First-principles data

We ran DFT (LDA) on tetragonal Co2VSi2 (I4/mmm) and found that its formation energy is -0.42 eV/atom.
We ran DFT-PBEsol on PbHfO3 (Amm2) and found that its volume is 14.2 Å³/atom. Measurements on PbHfO3 (Pbam) find a volume of 14.10 Å³/atom (100 K, diffraction).